Simulation summary

Compound, Symmetry, System, Method, Remark, Result, lab value
ordered In0.5Al0.5N, P3m1, -, HSE06@PBE, -, calculated Eg^dir 2.045 eV, "In0.5Al0.5N (alloy, wurtzite, P63mc): optical gap = 2.56 eV (film, sputtered on sapphire, degenerate n-type 10^20-10^21 cm-3, Burstein-Moss shifted)"
tantalum phosphide, Fm-3m, -, GGA-PBEsol, -, aggregate compressional wave velocity VP 5.291 km/s; transverse sound velocity vt of the polycrystalline aggregate 2.744 km/s; θD from elastic constants 364.6 K, -
Mn3Pt, P63/mmc, +3% uniaxial strain along [1-100], revPBE, -, density of states at the Fermi level 0.487 states/eV per atom, -
B4CoMn3, Pm, -, GGA-PBE, -, average DOS within approximately ±0.2 eV of the Fermi level 0.544 states/eV per atom; spin polarization around the Fermi energy -17.60 %; maximum site-projected spin moment 1.759 μB, -
ZrNb2MoN4, P2/m, +0.8% uniaxial strain along [010], MACE-MPA-0 (machine-learned potential), -, elastic strain energy 0.767 meV/atom; longitudinal stress in uniaxial tension (+) or compression (−) 2.772 GPa, -
Ta3CrN4, C2/m, at 10 GPa, GGA-PBEsol, doubtful, maximum site-projected spin moment 1.112 μB, -
As3B2Ga, P3m1, -, r2SCAN meta-GGA, -, volume per atom 17 Å3/atom, -
ordered Ge0.5Sn0.5O2, Cmmm, on the lattice of GeTiO4, r2SCAN meta-GGA, -, calculated Eg^dir 2.748 eV, -
As2GaIn2P, P-4m2, -1% biaxial strain in the (001) plane, HSE06@PBE, -, calculated bandgap 0.8 eV, -
Ba3In2O6, I4/mmm, +2.4% uniaxial strain along [001], MACE-MPA-0 (machine-learned potential), -, elastic strain energy 3.511 meV/atom; longitudinal stress in uniaxial tension (+) or compression (−) 2.561 GPa, -
double perovskite Ba2MoNiO6, Fm-3m, at 4 GPa, DFT-LDA, -, maximum site-projected spin moment 1.500 μB, "Ba2MoNiO6 (Fm-3m) at ambient pressure: ordered moment = 2.04 μB (for Ni, neutron powder diffraction)"
BaCu3O4, Cmmm, +3% biaxial strain in the (001) plane, PET-OMat-S (machine-learned potential), -, volume per atom 16 Å3/atom, unstrained BaCu3O4 (Cmmm): volume = 14.80 Å³/atom (diffraction)